Computed values

PBEsol predicts that MgCd2Zn2O5 [Imm2] has a density of 5.710 g cm⁻³, an average nearest-neighbor distance ⟨dNN⟩ of 2.039 Å, a cell parameter a of 3.343 Å, a b of 3.349 Å, a unit-cell edge length c of 23.90 Å and an average nearest-neighbor distance at the 4-coordinate O site of 2.060 Å. In experiments on unstrained Nb3Sn (A15, Pm-3n), the band gap is 0 eV (a metal, no gap). HSE06 predicts that A15 Nb3Sn [Pm-3n] (+2% uniaxial strain along [111]) has a calculated band gap Eg of 0.00 eV. HSE06 predicts that ScIn2N3 [P-3m1] ((0001) in-plane biaxial strain of -2.25%) has a calculated smallest valence-to-conduction band gap at the same k-point of 2.321 eV. When unstrained BiSbO4 (C2/c) is measured, the highest zone-centre phonon is 783 cm⁻¹ (powder, Raman). HSE06 gives BiSbO4 [I4_1/a] (in the BiVO4 lattice) (remark: without LO-TO splitting) a top zone-centre optical mode of 785 cm-1. r2SCAN predicts that Ba2ZnH6 [P-3m1] ((0001) in-plane biaxial strain of -1.2%) has an E_strain of 1.410 meV/atom and a direction-averaged in-plane stress σip (positive for tension) of -1.429 GPa. PBEsol gives LuZnGa5 [P4/mmm] a density of electronic states g(E) within roughly 0.2 eV on either side of the Fermi level of 0.299 states/eV per atom. PBEsol gives In4AlN4Sb [R3m] an atomic volume of 17.6 Å^3/atom. PBEsol predicts that Cu2CdSiTe3S [Cm] has an atomic volume of 24.9 Å^3/atom. r2SCAN predicts that MgCd2ZnO4 [R3m] (shear strain of +5.4% between the [0001] and [11-20] directions) has a lowest zone-centre optic mode frequency (negative when imaginary) of 20.92 cm-1. r2SCAN predicts that Ca2AgSb [Fm-3m] has a cell parameter a of 7.538 Å, a density of 4.804 g cm⁻³ and an average nearest-neighbor distance ⟨dNN⟩ of 3.264 Å. TM gives CuHfSn [P6_3mc] a density of electronic states g(E) within roughly 0.2 eV on either side of the Fermi level of 0.359 states/eV per atom. r2SCAN+D3(BJ) predicts that In2TeSe [Cm] (remark: doubtful: it relaxed to a cell whose proportions differ from the given one's by over 8%) has a lowest zone-centre optic mode frequency (negative when imaginary) of 59.00 cm-1. r2SCAN+rVV10 predicts that MgPt5P [P4/mmm] has an enthalpy of formation of -0.64 eV atom⁻¹. PBEsol predicts that Fe6AlGaSi4 [I4/mmm] (-1.5% uniaxial deformation along [001]) has a density of electronic states g(E) within roughly 0.4 eV on either side of the Fermi level of 0.626 states/eV per atom, an E_strain of 2.300 meV/atom and a uniaxial stress (+ tensile, − compressive) of -4.824 GPa. LDA gives Li4S3OH4 [Pm] a hole eff. mass (directional harmonic avg.) of 0.862 m_0. r2SCAN gives Mg3Cd2O5 [I4/mmm] an atomic volume of 11.1 Å^3/atom.